DFT results

compound, space group, system, theory, remark, result, experimental value
Cr3Co3Ir2, "P-6m2, hexagonal", -, SevenNet-l3i5 (machine-learned potential), -, volume 12.1 Å³/atom, -
ZnAl, Cm, -, DFT-LDA, -, density of states within about 0.2 eV of the Fermi level 0.324 states/eV per atom, -
AlGaN2, "P3m1, trigonal", "-3% equibiaxial strain in (11-20), other strain components zero", DFT (r2SCAN), without LO-TO splitting, top optical phonon 779 cm-1, -
AlGaAs2, "P3m1, trigonal", -, RPBE, -, lowest optical phonon at the zone centre (negative if imaginary) 65.12 cm⁻¹, -
Ge3SSeTe, "Cm, monoclinic", -, DFT (PBE), -, volume 25.0 Å³/atom, -
Fe7Co, "P2/m, monoclinic", -3% axial strain along [010] at fixed cross-section, MACE-MPA-0 (machine-learned potential), -, "energy relative to the unstrained cell 12.45 meV/atom; uniaxial stress, positive in tension -11.34 GPa", -
Pb5STe4, "I4/mmm, tetragonal", +1% equibiaxial strain in (001), DFT (PBEsol), -, mean electron mass 0.17 m_e, -
MgZn3SeTe3, "P3m1, trigonal", P = 3 GPa, DFT (PBEsol), -, hole mass (harmonic mean over directions) 0.272 m_e, -
Hf2CN, "R-3m, rhombohedral", -1% equibiaxial strain in (0001), DFT (PBEsol), -, strain normal to the (0001) plane 0.620 %, -
beta-Li2TiO3, "C2/c, monoclinic", +1% equibiaxial strain in (100), PET-MAD-S 1.6 (machine-learned potential), -, volume 8.9 Å³/atom, unstrained Li2TiO3 (C2/c): volume = 8.86 Å³/atom (diffraction)
In3GaN3As, Pm, -1.2% uniaxial strain along [100], DFT (PBEsol), -, "density of states within about 0.2 eV of the Fermi level 0.117 states/eV per atom; energy relative to the unstrained cell 1.368 meV/atom; uniaxial stress, positive in tension -2.067 GPa", -
CrSb, "P6_3/mmc, hexagonal", starting prototype: wurtzite, AM05, -, computed band gap 0.00 eV, -
PbGe2Si2, "R3m, rhombohedral", P = 1 GPa, DFT (PBE), -, volume 25.3 Å³/atom, -
Ti4C3N, Pm-3m, -, DFT (PBE), doubtful: it includes the strain energy of another functional's geometry, energy of formation -1.11 eV/atom, -
BiSbSe2, "P3m1, trigonal", -, PBEsol+D3(BJ), -, energy of formation -0.31 eV/atom, -
AlBPSb, R3m, -, PBE+D3(BJ), -, volume 19.2 Å³/atom, -